Calculated properties

r2SCAN+D3(BJ) gives a 2D slab of gamma-gallium selenide [R3m, No. 160] (2-layer slab) a calculated band gap of 1.97 eV. Experimentally, GaSe (R3m) has a band gap of 3.5 eV (film, doped, 1 layer, 77 K, Scanning tunnelling spectroscopy).
GLLB-SC predicts that the (001) surface of rutile GeO2 [P42/mnm] (4.3 Å film) has a calculated band gap of 2.66 eV. In the lab, bulk GeO2 (rutile, P42/mnm) shows a band gap of 4.68 eV (10 K, optical absorption).
vdW-DF2 gives a sheet of Si3H (with Br for the outermost H) a calculated band gap of 1.21 eV.
HSE06@PBE gives monoclinic ordered Ga0.5Al0.5N(010) surface [Cm, No. 8] (slab thickness = 7.9 Å) a calculated band gap of 3.51 eV.
optB88-vdW gives monoclinic ordered Al0.5In0.5N [Cm, No. 8] a calculated band gap of 1.17 eV. Experimentally, Al0.5In0.5N (alloy, wurtzite, P63mc) has an optical gap of 2.56 eV (film, sputtered on sapphire, degenerate n-type 10^20-10^21 cm-3, Burstein-Moss shifted).
r2SCAN gives FeAsS [P21/c] a calculated band gap of 0.88 eV. Experimentally, it has a band gap of 0.78 eV.
LDA predicts that a sheet of NbS2Br2 [P-1] (2 layers) has a calculated band gap of 1.54 eV.
HSE06@PBE gives Bi2S3 [R-3m] a calculated band gap of 1.27 eV. Experiment gives Bi2S3 (orthorhombic, Pnma) a band gap of 1.3 eV.
HSEsol gives 4H-zinc sulfide(10-10) surface (slab thickness = 16.7 Å) a calculated band gap of 2.86 eV. In experiments on bulk ZnS (4H, P63mc), the band gap is 3.85 eV.
LDA predicts that hexagonal ordered In0.5Ga0.5Se [P6_3mc, No. 186] has a calculated band gap of 0.38 eV.
PBE0@PBE gives mixed-valence perovskite CsAuI3 (remark: doubtful: the step to a band edge, which was taken from another method's bands, may not hold here) a calculated band gap of 1.14 eV. Experiment gives CsAuI3 (I4/mmm) a band gap of 1.31 eV.
rev-vdW-DF2 gives rhombohedral antimony trisulfide [R-3m, No. 166] a calculated band gap of 0.25 eV. Experiment gives Sb2S3 (orthorhombic stibnite, Pnma) a band gap of 1.7 eV (single crystal, optical absorption).
PBEsol predicts that a (10-10)-cut slab of gallium arsenide (~10 Å thick, outermost As replaced by N) (remark: doubtful: the gap is so narrow that the bands may be crossed or inverted) has a calculated band gap of 0.12 eV.
HSE06+D3(BJ) gives MgZnSi2N4 [Pc] a calculated band gap of 4.80 eV.
revPBE gives the (11-20) surface of MgCu3 [R-3m] (5.4 Å film) a calculated band gap of 0.00 eV.
HSEsol predicts that rhombohedral germanium carbide(11-20) surface [R-3m, No. 166] (slab thickness = 6.5 Å) has a calculated band gap of 0.00 eV.